Calculated properties

compound	space group	method	remark	result	experiment
chalcopyrite zinc silicon phosphide	#122	vdW-DF3-opt2	-	elastic constant C33 136 GPa; elastic constant C44 70.9 GPa; elastic constant C66 69.0 GPa	-
Bi2Ge3O9	#176	r²SCANh	-	bulk modulus 50 GPa	-
InCl3	C2/m	B3LYP	it relaxed far from the starting structure	lattice constant a 6.637 Å; lattice constant b 11.496 Å; lattice constant c 9.936 Å; cell angle β 102.11 degrees	a = 6.415, b = 11.09, c = 6.292 Å (229.99 K, X-ray diffraction, on the paper's own axes)
ytterbium hexaboride (YbB6)	#221	DFT (r2SCAN)	-	lattice constant a 4.116 Å	a = 4.147 Å (cubic, CsCl type)